Experiment gives In0.5Ga0.5N (alloy, wurtzite, P63mc) a band gap of 1.75 eV (film, 295 K, optical absorption). HSE06@PBE gives trigonal InGaN$_2$ in P3m1, trigonal ((0001)-plane biaxial strain: -3%) a calculated minimum direct energy gap of 1.341 eV. DFT (PBEsol) predicts that rhombohedral TiSiC$_2$ in R3m, rhombohedral has a calculated minimum direct energy gap of 1.355 eV. In the lab, unstrained MgO (Fm-3m) shows a band gap of 7.7 eV (direct, optical). PBE+D3 gives cubic MgO in Fm$\bar{3}$m, cubic (under uniaxial strain of +1.6% in the [001] direction, other dimensions fixed) a calculated minimum direct energy gap of 4.606 eV. In the lab, SiC (3C, F-43m) at ambient pressure shows a smallest direct gap of 6.0 eV (298 K). DFT (PBE) predicts that β-SiC (P = 20 GPa) has a calculated minimum direct energy gap of 4.643 eV. Experimentally, unstrained ZnS (2H, P63mc) has a band gap of 3.91 eV (2 K, gap at Gamma). hybrid DFT (HSE06) gives wurtzite ZnS in P6$_3$mc, hexagonal ((0001)-plane biaxial strain: +1%) a calculated minimum direct energy gap of 3.538 eV. In the lab, BaSe (NaCl structure, Fm-3m) at ambient pressure shows a smallest direct gap of 3.66 eV (2 K, at X). HSE06@PBE predicts that rock-salt BaSe in Fm$\bar{3}$m, cubic (P = 3 GPa) has a calculated minimum direct energy gap of 2.766 eV. DFT (PBEsol) gives antifluorite Li$_2$Se in Fm$\bar{3}$m, cubic (P = 6 GPa) a calculated minimum direct energy gap of 3.974 eV. DFT (PBE) gives trigonal GaAlN$_2$ in P3m1, trigonal (with the lattice vectors of InAlN$_2$) a calculated minimum direct energy gap of 1.683 eV. Experimentally, unstrained C (diamond, Fd-3m) has a smallest direct gap of 7.4 eV (298 K). PBE0@PBE predicts that diamond (C) (uniaxially strained by -0.8% along [001]) has a calculated minimum direct energy gap of 7.483 eV. HSEsol gives zinc-blende SnC in F-43m a calculated minimum direct energy gap of 1.633 eV. Experimentally, AlN (2H, P63mc) at ambient pressure has a band gap of 6.2 eV (300 K). PBE0 predicts that 2H-AlN (P = 10 GPa) has a calculated minimum direct energy gap of 6.706 eV. hybrid DFT (HSE06) gives cubic NaH in Fm$\bar{3}$m, cubic a calculated minimum direct energy gap of 5.837 eV. rSCAN predicts that Be2C in Fm-3m (+1.6% uniaxial strain along [111]) has a calculated minimum direct energy gap of 4.292 eV. PBE0 predicts that ScInN2 in P4/mmm (+2.4% shear strain between [001] and [110]) has a calculated minimum direct energy gap of 2.747 eV. Experimentally, LiCl (Fm-3m) has a band gap of 9.5 eV (NaCl structure, approximate value). HSE06+D3(BJ) predicts that rock-salt LiCl has a calculated minimum direct energy gap of 7.998 eV. DFT (PBE) gives Pb3CdSe4 in R-3m (on the lattice of Pb3CdS4) a calculated minimum direct energy gap of 0.176 eV.